First-principles data

crystal & symmetry & case & experiment & method & remark & calculated VBM–CBM gap [eV] \\
\hline
ThO$_{2}$ (thoria) & Fm$\bar{3}$m & - & band gap = 5.75 eV & MS0 & - & 4.90 \\
Ti-Pd compound Ti$_{5}$Pd & P4/mmm & - & - & PBEsol & - & 0.00 \\
Mg-Sc-Au compound Mg$_{3}$Sc$_{3}$Au$_{2}$ & P$\bar{6}$2m & fixed Mg$_{3}$Sc$_{3}$Rh$_{2}$ cell & - & HSE06 & - & 0.00 \\
Rb$_{2}$Be$_{2}$BrCl$_{5}$ & Cm & - & - & GW (G₀W₀@HSE06) & - & 7.91 \\
MgScNi4 & F-43m & - & - & HSE06 & - & 0.00 \\
SrPb5Se6 & C2/m & - & - & HSE06 & - & 1.39 \\
V2O5 & P-1 & at 6 GPa & V2O5 (Pmmn) at ambient pressure: band gap = 2.23 eV & GLLB-SC & - & 2.78 \\
SrO$_{2}$ (strontium peroxide) & Pna2$_{1}$ & fixed CaO$_{2}$ cell & - & HSE06 & - & 5.86 \\
Si$_{3}$GeSn$_{2}$ & P3m1 & (0001) in-plane biaxial strain of -0.75% & - & HSE06 & - & 0.55 \\
In$_{4}$GaN$_{4}$Sb & R3m & - & - & r2SCAN+D3(BJ) & - & 0.00 \\
delafossite silver aluminate & R$\bar{3}$m & (0001) in-plane biaxial strain of -0.8% & unstrained AgAlO2 (R-3m): optical gap = 3.6 eV (powder, diffuse reflectance) & r2SCAN0 & - & 3.85 \\
CaF2 & Fm-3m & - & band gap = 12.1 eV (bulk) & r2SCAN+D3(BJ)-ATM & - & 8.08 \\
marcasite-type iron diselenide & Pnnm & at 4 GPa & FeSe2 (Pnnm) at ambient pressure: band gap = 0.9 eV & PBEsol & - & 0.34 \\
Au3NbSeTe3 & R3m & - & - & HSE06 & - & 1.54 \\
RbLiZrF$_{6}$ (rubidium lithium zirconium fluoride) & P312 & - & - & HSE06 & - & 9.38 \\
YSc$_{2}$InN$_{4}$ (yttrium scandium indium nitride) & P4/mmm & - & - & r2SCAN & - & 0.71 \\
HgO (mercury(II) oxide) & P3$_{2}$21 & (11$\bar{2}$0) in-plane biaxial strain of +3% & unstrained HgO (Pnma): band gap = 2.19 eV (powder, photoconductivity) & HSE06+D3(BJ) & - & 2.80 \\
Ca2Al3 & Immm & - & - & HISS & - & 0.00 \\
Cd4S3Se & I4/mmm & +1% uniaxial strain along [100] & - & LDA & - & 0.00 \\
body-centered cubic molybdenum & - & - & band gap = 0 eV (a metal, no gap) & HSE06 & - & 0.00 \\
cubic boron arsenide & - & -0.8% strain applied along the [110] axis & unstrained BAs (F-43m): band gap = 1.8 eV (approximate value) & DD-RSH-CAM & - & 1.77 \\
CdZn$_{5}$S$_{4}$Te$_{2}$ & Cm & - & - & HSE06 & - & 1.79 \\
MgAl2TiO6 & R3 & -1.2% uniaxial strain along [0001] & - & r2SCAN & - & 3.93 \\
MgS & F-43m & - & - & HSE06 & - & 4.56 \\
MgZn$_{2}$Se$_{2}$Te & Cm & - & - & evGW@r2SCAN & - & 2.12 \\
Ta2Co3Cu & R-3m & +6.75% shear strain between [0001] and [1-100] & - & WC & - & 0.00 \\
bismuthinite (bismuth(III) sulfide) & - & - & band gap = 1.3 eV (orthorhombic) & HSE06+D3 & doubtful: the k-points may have missed a band edge, or a crossing of bands & 2.12 \\
Pd-Cu-Ag-Zn compound Pd$_{6}$Cu$_{2}$AgZn$_{3}$ & P$\bar{1}$ & - & - & r2SCAN+SOC & - & 0.00 \\
Al5P4As & I-4m2 & -3.6% uniaxial strain along [100] & - & ωB97X & doubtful: the k-mesh, or the interpolation on it, may be too coarse & 7.40 \\
W2Rh & Fd-3m & on the lattice of Cr2Rh & - & PBEsol & - & 0.00 \\
MgCd$_{4}$SeTe$_{4}$ & Imm2 & - & - & r2SCAN & - & 1.35 \\
LaRhGe (lanthanum rhodium germanide) & P$\bar{6}$m2 & - & - & HISS+SOC & - & 0.00 \\